Simulation summary

* TiIr₄Al₅ in No. 123: HSEsol V/N 13.6 Å³/atom
* Ag2PtF6 in R-3: PBEsol bulk modulus B 22 GPa
* Rb2K3NaF6 in C2: r2SCAN average nearest-neighbor distance around Na (CN = 5) 2.318 Å, average nearest-neighbor distance around K (CN = 5) 2.540 Å
* Cs3AuBr2 in I4/mmm: MACE-MPA-0 (machine-learned potential) (remark: without LO-TO splitting) highest-frequency Γ mode without LO–TO splitting 76 cm-1
* hexagonal magnesium boronitride, -0.5% biaxial strain in the (11-20) plane: PBEsol strain energy per atom 0.388 meV per atom, half-trace of the in-plane stress tensor (compression negative) -0.918 GPa
* SrIrRhO6 in P312: MACE-MPA-0 (machine-learned potential) Hill-averaged shear modulus G_H 30.35 GPa, E_VRH 80.84 GPa, C11 160.5 GPa, C12 83.14 GPa, C13 51.47 GPa, C33 84.28 GPa
* NbVRh4Sn2 in Cmmm: optPBE-vdW (remark: not the ground state) V/N 16.1 Å³/atom
* Ti₂AlN in No. 194, +2% uniaxial strain along [1-100]: HSE06 (remark: without LO-TO splitting) highest-frequency Γ mode without LO–TO splitting 619 cm-1
* In₃GaAl₂Sb₆ in No. 25: r2SCAN electron band mass 0.04 m0
* CsTlTiF6 in P312: PBEsol bulk modulus B 17 GPa
* LaZnAuAg in No. 160: PBEsol (remark: without LO-TO splitting) highest-frequency Γ mode without LO–TO splitting 160 cm-1
* NaAu2Cl3 in I4/mmm: PET-OMat-S (machine-learned potential) (remark: doubtful: it relaxed to a cell whose proportions differ from the given one's by over 8%) Hill-averaged shear modulus G_H 5.24 GPa, E_VRH 13.91 GPa, C11 4.67 GPa, C12 3.85 GPa, C13 11.46 GPa, C33 144.7 GPa
* Rb₂NaInI₃Cl in No. 6: GW (G₀W₀@r²SCAN) calculated bandgap 4.64 eV
* Sr₂ZnO₃ in No. 62, +1% biaxial strain in the (100) plane: PBEsol (remark: without LO-TO splitting) highest-frequency Γ mode without LO–TO splitting 522 cm-1
* Al3BP3As in Pmm2: HSE06 calculated bandgap 1.27 eV
* SrBi₂O₆ in No. 162, at 6 GPa: HSE06 calculated bandgap 2.92 eV [experimental value: SrBi2O6 (PbSb2O6 type, P-31m) at ambient pressure: band gap 1.93 eV]
* Ga₂AlBSb₄ in No. 156, -2% biaxial strain in the (0001) plane: MACE-MPA-0 (machine-learned potential) V/N 26.1 Å³/atom
* Au₃AsTe₄ in No. 121: r2SCAN length of lattice vector a 6.280 Å, unit cell dimension c 12.44 Å, theoretical density 7.961 g cm⁻³, mean nearest-neighbor separation 2.706 Å, shortest bond length from As to its first coordination sphere 2.724 Å, maximum distance from As to its first-shell neighbors 2.724 Å
* TiIrCu in No. 63, on the lattice of TiCoCu: r2SCAN (remark: without LO-TO splitting) highest-frequency Γ mode without LO–TO splitting 340 cm-1
* Y₃Si in No. 221: AM05 N(E) within ~0.2 eV of E_F 1.185 states/eV per atom, Fermi velocity averaged over the Fermi surface 3.394 10⁵ m/s
* gold in No. 225, +3% uniaxial strain along [110], other dimensions held: vdW-DF3-opt2 (remark: doubtful) strain energy per atom 8.798 meV per atom
* YGaH6 in R-3m, +2% biaxial strain in the (0001) plane: r2SCAN out-of-plane strain ε_⊥ for the (0001) orientation -0.821 %
* MgHg₂ZnTe₄ in No. 160: MACE-MPA-0 (machine-learned potential) C44 12.27 GPa, polycrystalline Poisson's ratio ν (Hill average) 0.320, polycrystalline longitudinal sound velocity 3.029 km/s, aggregate shear-wave velocity V_S 1.559 km/s, elastic Debye temperature θ_D 159.4 K
* RbSrSb in No. 129, on the lattice of RbSrAs: DD-RSH-CAM calculated minimum direct energy gap 2.489 eV
* delafossite LaCuO₂ in No. 166, +1.2% biaxial strain in the (0001) plane: HSE06 (remark: without LO-TO splitting) highest-frequency Γ mode without LO–TO splitting 641 cm-1 [experimental value: unstrained LaCuO2 (3-layer polytype, R-3m): highest zone-centre phonon 652 cm⁻¹ (powder, Raman)]
* AgHg₂BSe₃S in No. 31: r2SCAN electron band mass 0.08 m0
* Mg₂Cd₄TeSSe₄ in No. 12, -1.5% biaxial strain in the (001) plane: LAK calculated bandgap 0.33 eV
* SrIn₂PbCl₆ in No. 146: DD-r²SCANH calculated bandgap 5.24 eV
* CaMgZn₂Al in No. 119: r2SCAN (remark: without LO-TO splitting) highest-frequency Γ mode without LO–TO splitting 272 cm-1
* HgCu₄ in No. 87, +2% uniaxial strain along [110]: HSE06 frequency of the lowest Γ-point optical mode (negative values denote imaginary frequencies) 97.26 cm-1
* Au₅Li in No. 123: PBEsol V/N 16.2 Å³/atom
* GaAlNAs in No. 156, at 6 GPa: HSE06 V/N 15.6 Å³/atom